Computed values

SrB2PbO6 (R-3, rhombohedral), (0001)-plane biaxial strain: +3%; r2SCANh; theoretical smallest valence-to-conduction band gap at the same k-point 3.875 eV
Ag2SiS3 (P21/c, monoclinic), +3% strain along [010], no Poisson relaxation; GW (G₀W₀@r2SCAN); theoretical smallest valence-to-conduction band gap at the same k-point 2.636 eV
C10H12N2 (P21/c); r2SCAN+D3(BJ); theoretical smallest valence-to-conduction band gap at the same k-point 4.260 eV
MgPbZn2Se2S2 (Cm); HSE06 hybrid DFT; theoretical smallest valence-to-conduction band gap at the same k-point 2.715 eV; hole conductivity effective mass (directional harmonic mean) 0.652 mₑ
C5H8BrIN2OS (P-1, triclinic); DFT-LDA; theoretical smallest valence-to-conduction band gap at the same k-point 2.213 eV
AlBN2 (R3m, rhombohedral), in the unit cell of GaBN2; QSGW; theoretical smallest valence-to-conduction band gap at the same k-point 6.305 eV
TiPtS4 (P2/m, monoclinic), pressurized to 1.5 GPa; HSE06 hybrid DFT; theoretical smallest valence-to-conduction band gap at the same k-point 1.129 eV
KHSe (P21/m, monoclinic), in the unit cell of RbHSe; PBE0; theoretical smallest valence-to-conduction band gap at the same k-point 4.153 eV; G_H 3.49 GPa; Young's modulus (Voigt–Reuss–Hill average) 8.82 GPa; ν (Hill average) 0.263; aggregate compressional wave velocity V_P 2.228 km s⁻¹; polycrystalline shear wave velocity 1.263 km s⁻¹
AsNS2F6 (C2/m, monoclinic), pressurized to 2 GPa; rev-vdW-DF2; theoretical smallest valence-to-conduction band gap at the same k-point 2.265 eV
ScAl6BAs8 (P3m1, trigonal); HISS+SOC; theoretical smallest valence-to-conduction band gap at the same k-point 0.980 eV
silver dimolybdate (Ag2Mo2O7) (P-1, triclinic), (100)-plane biaxial strain: +2%; DFT (PBEsol); theoretical smallest valence-to-conduction band gap at the same k-point 1.361 eV [observed: unstrained Ag2Mo2O7 (P-1): smallest direct gap = 2.71 eV (diffuse reflectance)]
Mn6Te5S (R3, rhombohedral), +1.6% strain along [11-20], no Poisson relaxation; HISS; theoretical smallest valence-to-conduction band gap at the same k-point 2.032 eV; largest single-site spin moment (m_max) 4.638 μB